Simulation summary

RhAl0.733In0.267 [Pm-3m], random alloy / r²SCAN / volume 14 Å³ per atom
SrMg2Sb2 [P-3m1] / r2SCAN+rVV10 / volume 30 Å³ per atom; vs measured: volume = 29.96 Å³/atom (diffraction)
Ca(VxSc1−x)2O4 (x = 0.375) [P2_1/c], random-alloy phase / r2SCAN+U / volume 11 Å³ per atom
Sr2V0.75Ru0.25O4 [I4/mmm], random alloy / r2SCAN+U (remark: One of its two starts of the spins gave no result, and may have been far lower, so its energies are only upper limits) / volume 13 Å³ per atom
Ti6N5 [C2/m] / r²SCAN / volume 10 Å³ per atom
Zn0.933Pb0.067S [F-43m], random alloy / r²SCAN (remark: The cell didn't keep the structure that is given, since its atoms moved up to 1.1 Å from their sites, so its values are those of a distorted form) / volume 20 Å³ per atom
Ta2.5Nb2.5Si3 [I4/mcm], random alloy / r²SCAN / volume 16 Å³ per atom
stannite Cu2CdGeTe4 / r2SCAN+rVV10 / volume 28 Å³ per atom
pyrochlore Lu2Ti2O7 [Fd-3m] / r²SCAN / volume 11 Å³ per atom
W(S1−xSex)2 (x = 0.625) [P6_3/mmc], random-alloy phase / r2SCAN+rVV10 / volume 20 Å³ per atom
NixFe1−xMoO4 (x = 0.25) [P2/c], random-alloy phase / r2SCAN+U / volume 11 Å³ per atom
Ba2ZnTeO6 [R-3m] / r²SCAN / volume 14 Å³ per atom
Cu2ZnO4 [Fd-3m] / r²SCAN / volume 10 Å³ per atom
TaSe [R-3m] / r2SCAN+rVV10 / volume 21 Å³ per atom
PtF4 [Fdd2] / r²SCAN / volume 13 Å³ per atom; vs measured: volume = 12.71 Å³/atom (293 K, diffraction)
orthorhombic La4Ni3O10 [Cmce] / r²SCAN / volume 12 Å³ per atom; vs measured: volume = 12.16 Å³/atom (diffraction)